{"formula": "NbTaN", "sg": "P3m1", "xc": "rev-vdW-DF2", "computed E_gap [eV]": 0.00}
{"formula": "InGaSe2", "sg": "P3m1", "case": "sheet, 1 layer", "xc": "HSE06+D3(BJ)", "computed E_gap [eV]": 2.46}
{"formula": "ZrCdAu6Se3S3", "sg": "R3", "xc": "PBE", "computed E_gap [eV]": 0.31}
{"formula": "Bi2MgO6(100) surface", "sg": "P4_2/mnm", "case": "film thickness 9.7 Å", "lab value": "bulk Bi2MgO6 (P42/mnm): optical gap = 1.61 eV (diffuse reflectance)", "xc": "LDA", "computed E_gap [eV]": 0.57}
{"formula": "Li2AuGa", "sg": "F-43m", "xc": "LDA", "computed E_gap [eV]": 0.00}
{"formula": "SrBa(010) surface", "sg": "Cmmm", "case": "film thickness 13.4 Å", "xc": "PBE", "computed E_gap [eV]": 0.00}
{"formula": "RuO2 (ruthenium(IV) oxide)", "sg": "P4_2/mnm", "case": "(001) surface plane, film thickness 4.6 Å", "lab value": "bulk RuO2 (P42/mnm): band gap = 0 eV (a metal, no gap)", "xc": "RPBE", "computed E_gap [eV]": 0.00}
{"formula": "SiGeO4", "sg": "P21", "xc": "TPSS", "computed E_gap [eV]": 4.56}